LiVB4 (space group P6/mmm) by r2SCAN => incompressibility 157 GPa
NdIrAsH (space group P4/nmm) by r2SCAN => calculated density 10.58 g/cm³, energy above the convex hull of competing phases 98 meV atom⁻¹, density of states at the Fermi energy 0.31 per eV per atom
RbNaBe2Sb2 (space group P-3m1) by r2SCAN => V/N 26.4 Å3/atom
elpasolite BiAgCs₂Cl₆ by r²SCAN+rVV10 => calculated density 4.29 g/cm³, energy above the convex hull of competing phases -18 meV atom⁻¹, crystal binding energy relative to isolated atoms 3.16 eV/atom
SnAuTb (space group P6₃mc), compare: structure by LDA against the same structure => E − E_ref (LDA, ref: lower-energy structure in the trial report) 29 meV atom⁻¹
Cd₂HgI₆ (space group Cc) by PBE => ΔH_f -0.51 eV/atom
Ga₂MnZn₂N₅ (space group P1) by r²SCAN+rVV10 => calculated density 5.87 g/cm³, energy above the convex hull of competing phases 69 meV atom⁻¹, crystal binding energy relative to isolated atoms 4.06 eV/atom
RbH₂PO₄ (space group P2₁) by r2SCAN => V/N 13.2 Å3/atom [lab value: RbH2PO4 (Fdd2): volume = 13.04 Å³/atom (diffraction)]
Mg3CdS4 (space group Pm-3m) by HSEsol => calculated min. direct gap 2.23 eV, calculated density 3.62 g/cm³
Tm₂BaO₄ (space group P2₁/m) by PBE => V/N 17.8 Å3/atom
TiU₂Be₂N₅ (space group C2/m) by r2SCAN => V/N 10.4 Å3/atom
ZrCl₂ (space group Pmmn) by r²SCAN+D4 => ΔH_f -1.92 eV/atom [lab value: ZrCl2 (phase not stated): formation enthalpy = -120 kcal/mol (single crystal, 298.15 K)]